* SiC (space group P4₂/mnm, no. 136): GAM (remark: without LO-TO splitting) highest-frequency Γ mode without LO–TO splitting 910 cm⁻¹; vs observed: SiC (3-layer polytype, F-43m): highest zone-centre phonon = 795 cm⁻¹ (Raman)